Simulation summary

Calculations on tetragonal bismuth(III) arsenate (I4_1/a) ((001)-plane biaxial strain: -2%) with PET-MAD-S 1.6+D3(BJ) (machine-learned potential) yield a mean atomic volume of 12.3 A^3/atom. In the lab, unstrained BiAsO4 (I41/a) shows a volume of 12.58 Å³/atom (diffraction).